First-principles data

PBE run on Pd3Cd3As2 (Pm) finished: calculated VBM–CBM gap = 0.0 eV
PBE+U run on NbVO5 (No. 31) finished: orientationally averaged effective hole mass (harmonic average) = 2.280 m_0
PBE run on Sr4V3O10 (No. 139), -1% isotropic strain within the (001) plane finished: average volume per atom = 12 Å³ per atom
PBE run on LaCu2Sn2 (No. 129), +1.5% axial strain in the [001] direction (remark: doubtful: the k-mesh, or the interpolation on it, may be too coarse) finished: electronic density of states near the Fermi level (within about 0.2 eV) = 0.360 states/eV per atom
GFN1-xTB (tight binding) run on ordered InSb0.2As0.8 (No. 119) finished: lowest zone-centre optic mode frequency (negative when imaginary) = -27.46 cm⁻¹
r²SCAN run on tetragonal SrBi2Ta2O9 finished: average volume per atom = 13 Å³ per atom; vs measured: volume = 13.85 Å³/atom (diffraction)
SevenNet-l3i5 (machine-learned potential) run on Ni2Zn2BiAs (P4mm) (remark: doubtful: it relaxed to a cell whose proportions differ from the given one's by over 8%) finished: formation energy from the elements = -0.1 eV atom⁻¹
MS2 run on Nb2CN (No. 65), +2.25% [010]/[001] shear strain finished: calculated VBM–CBM gap = 0.0 eV
PBEsol run on TiRuTe (No. 216), keeping the TiFeTe lattice finished: CBM effective mass = 0.55 m_0
PBE run on O3-type NaCrS2 finished: calculated VBM–CBM gap = 1.1 eV
PBE run on SnSi2O6 (No. 5), keeping the GeSi2O6 lattice finished: CBM effective mass = 0.54 m_0
PBE+U run on Na2CaCrF7 (No. 46) finished: average volume per atom = 15 Å³ per atom
PBE run on ordered Sn0.5Ge0.5O2 (No. 65), uniaxial ε_[010] = +1.5%, ε⊥ = 0 finished: strain energy = 2.655 meV atom⁻¹, stress along the uniaxial loading direction (positive for tension) = 5.467 GPa
r²SCAN run on anhydrite II (CaSO4), -0.8% isotropic strain within the (001) plane finished: average volume per atom = 12 Å³ per atom; vs measured: unstrained CaSO4 (Cmcm): volume = 12.73 Å³/atom (diffraction)
rSCAN run on HfGe (Cmcm) (remark: doubtful: it includes the strain energy of another functional's geometry) finished: formation energy from the elements = -0.6 eV atom⁻¹
PBE run on Ti3Nb2VN6 (Amm2), -1.5% biaxial strain in the (001) plane finished: electronic density of states near the Fermi level (within about 0.4 eV) = 0.462 states/eV per atom, strain energy = 9.273 meV atom⁻¹, average in-plane stress (σxx + σyy)/2 (tensile > 0) = -10.13 GPa